Formula & Space group & Case & Functional & Remark & Result & experiment \\
\hline
zinc-blende GaAs & F-43m & (110) surface, 6.0 Å film & PW91 & - & E_vac − E_CBM 4.7 eV & electron affinity 4.07 eV (single crystal, (110) face, photoelectric threshold minus gap) \\
hexagonal GeSb₂Te₄(101̄1) surface & R3̄m, no. 166 & 7.5 Å thick film & DFT-PBE & - & E_vac − E_F 4.9 eV & - \\
orthorhombic GeS & Pnma & sheet, 4 layers & DFT (LDA) & - & E_vac − E_CBM 3.8 eV & GeS (Pnma): electron affinity 4.11 eV (photoemission ionisation energy minus band gap) \\
HfTiSe2Te2 & Pm & sheet, 2 layers & DFT (LDA) & doubtful & E_vac − E_F 5.2 eV & - \\
ScCoSn(110) surface & Fmmm, no. 69 & 9.1 Å thick film & DFT-PBEsol & - & mean nearest-neighbor separation 2.518 Å; film thickness (nucleus to nucleus) 8.562 Å; minimum distance between any two atoms 2.388 Å & - \\
Sr₂ZnS₃ & Pnma, no. 62 & - & PET-MAD-S 1.6+D3(BJ) (machine-learned potential) & - & heat of formation -2.1 eV per atom & - \\
TiTaGe₂Si₂ & F222, no. 22 & - & PET-MAD-S 1.6 (machine-learned potential) & - & atomic volume 15 Å^3/atom & - \\
alpha-Zr & P6₃/mmc, no. 194 & - & SCAN & - & calculated energy band gap 0.0 eV & band gap 0 eV (a metal, no gap) \\
TiMoN₂ & - & (10-10) film, approximately 7 Å thick & DFT-PBEsol & - & N(E) within ~0.2 eV of E_F 0.577 states/eV per atom & - \\
MoP2 & C2/m & (100) surface, 7.4 Å film & DFT (LDA) & - & E_vac − E_F 4.9 eV & - \\
Ti₂N₂FBr & - & V_Ti⁰ center (4-fold site) in a sheet, 24 atoms per supercell, pure elements as reference & SevenNet-0 (machine-learned potential) & - & formation energy 8.7 eV & - \\
K2HgO2 & I4/mmm & (100) surface, 5.8 Å film & DFT-PBEsol & - & surface energy γ 0.5 J m⁻² & - \\
BiTeI & P6₃mc, no. 186 & sheet, thickness 1 layer & rVV10 & - & average electron effective mass 0.18 mₑ & - \\
GaAl₃PSb₃ & Cm, no. 8 & - & DFT-r2SCAN & - & directionally averaged hole effective mass (harmonic mean) 0.197 mₑ & - \\
Pb2TeS & P4/mmm & - & DFT-PBE & - & unit cell dimension a 4.473 Å; c-axis length 6.325 Å; D_calc 7.532 g/cm^3; mean nearest-neighbor separation 3.163 Å; minimum distance between any two atoms 3.163 Å & - \\
Zn₂GeO₄(110) surface & I4̄2d, no. 122 & 12.6 Å thick film & PBE+D3(BJ) & doubtful: it includes the strain energy of another functional's geometry & surface energy γ 1.1 J m⁻² & - \\
SnGeTe₂ & Cm, no. 8 & - & DFT-PBEsol & - & calculated energy band gap 0.2 eV & - \\
L12 PdAu₃ & Pm3̄m, no. 221 & - & DFT-PBE & - & atomic volume 17 Å^3/atom & - \\
FeMn & Pm3̄m, no. 221 & - & SevenNet-0 (machine-learned potential) & - & heat of formation 0.1 eV per atom & - \\
Cu₂Al₃(101̄0) surface & P3̄m1, no. 164 & 10.8 Å thick film & DFT (LDA) & doubtful: the k-mesh, or the interpolation on it, may be too coarse & N(E) within ~0.2 eV of E_F 0.347 states/eV per atom & - \\
CoFe(112̄0) surface & P6̄m2, no. 187 & 4.9 Å thick film & DFT-PBE & doubtful & N(E) within ~0.2 eV of E_F 2.812 states/eV per atom & - \\
Cu₃Se₂ & P4̄2₁m, no. 113 & - & vdW-DF2 & doubtful: it includes the strain energy of another functional's geometry & heat of formation 0.1 eV per atom & formation enthalpy -0.1961 eV/atom (powder, 298.15 K, EMF) \\
MoSeTe & - & sheet & DFT-PBE & - & E_vac − E_F 4.7 eV & - \\
Sn₂SeTe(112̄0) surface & R3̄m, no. 166 & 8.7 Å thick film & DFT-r2SCAN & - & surface energy γ 0.2 J m⁻² & - \\
SnSiGe₂O₈ & C2, no. 5 & - & DFT-PBEsol & - & D_calc 3.796 g/cm^3; mean nearest-neighbor separation 1.719 Å; unit cell dimension a 7.053 Å; cell parameter along the b axis 7.027 Å; c-axis length 7.416 Å; lattice parameter β (conventional cell) 90.03 ° & - \\
Ca₄SiIBr₃ & P4̄3m, no. 215 & - & PET-OMAD-S (machine-learned potential) & - & atomic volume 37 Å^3/atom & - \\
HgZnTe₂(112̄0) surface & R3m, no. 160 & 11.1 Å thick film & MACE-MPA-0 (machine-learned potential) & - & surface energy γ 0.1 J m⁻² & - \\
ZrNiSi2 & Pmn21 & (010) surface, 5.7 Å film & DFT-PBE & - & E_vac − E_F 3.4 eV & - \\
LaMnFeIr2As12 & P-1 & - & PET-OMat-S (machine-learned potential) & - & atomic volume 18 Å^3/atom & - \\
WSiC2 & P3m1 & In substituting for W (site 2 of 2), 12.5% In & DFT-r2SCAN & - & N(E) within ~0.4 eV of E_F 0.323 states/eV per atom & - \\
Sc₄In₂AlN₇ & R3m, no. 160 & V_In⁰ center (site 2 of 2), 42 atoms per supercell, pure elements as reference & DFT-PBEsol & doubtful: it includes the strain energy of another functional's geometry & formation energy 4.6 eV & - \\
AlN & F-43m & - & AM05 & - & atomic volume 10 Å^3/atom & AlN (P63mc): volume 10.43 Å³/atom (diffraction) \\